TM gives TiNi$_4$Zn$_2$Ge in P4/mmm (P4/mmm site ordering, fraction of unlike pairs = 100%) a DOS near E$_F$ (about ±0.4 eV) of 0.662 states/eV per atom.
BEEF-vdW gives TiRuSi in Pnma a volume of 15 Å³/atom. In experiments on TiRuSi (Ima2), the volume is 14.16 Å³/atom (diffraction).
HSE gives Cu$_4$Hg$_2$SnGeSe$_8$ in Amm2 (+0.75% [010]/[100] shear strain) a calculated band-gap energy of 0.4 eV.
r²SCAN predicts that HfSc2Pt2Ag3 in Amm2 (at 5 GPa) has a DOS near E$_F$ (about ±0.2 eV) of 0.522 states/eV per atom.
r²SCAN predicts that Mo$_5$W$_4$Al in P4/mmm (fixed Ta$_5$W$_4$Al cell) has a DOS near E$_F$ (about ±0.2 eV) of 0.781 states/eV per atom, a Hill shear modulus of 85.80 GPa, a Hill Young's modulus E$_H$ of 223.9 GPa, a second-order elastic constant C$_{11}$ of 335.9 GPa, a second-order elastic constant C$_{12}$ of 114.0 GPa and a second-order elastic constant C$_{13}$ of 135.8 GPa.
r²SCAN gives Sc$_3$MoHf$_3$N$_8$ in R-3m a DOS near E$_F$ (about ±0.4 eV) of 0.327 states/eV per atom.
r²SCAN gives SrCaP4 in C2 a volume of 22 Å³/atom.
SCC-DFTB (tight binding) predicts that 4H hexagonal silver (ε_[0001] = -1%, uniaxial) has a DOS near E$_F$ (about ±0.2 eV) of 0.344 states/eV per atom and a mean carrier speed at the Fermi energy of 11.47 10⁵ m/s.
GGA-PBEsol predicts that Hf$_3$Zr$_3$CoSb$_2$ in P-62m has a DOS near E$_F$ (about ±0.2 eV) of 0.772 states/eV per atom, a Hill shear modulus of 76.99 GPa, a Hill Young's modulus E$_H$ of 193.2 GPa, a second-order elastic constant C$_{11}$ of 229.8 GPa, a second-order elastic constant C$_{12}$ of 91.82 GPa and a second-order elastic constant C$_{13}$ of 84.22 GPa.
GGA-PBEsol predicts that ScGaAl$_2$O$_6$ in P-3m1 has a Debye temperature from elastic constants of 746.6 K.
LDA gives Ta$_3$TiCr$_2$Pt$_2$ in I4mm a calculated band-gap energy of 0.0 eV.
r²SCAN predicts that Nb$_8$Co in I4/mmm has a DOS near E$_F$ (about ±0.2 eV) of 0.886 states/eV per atom.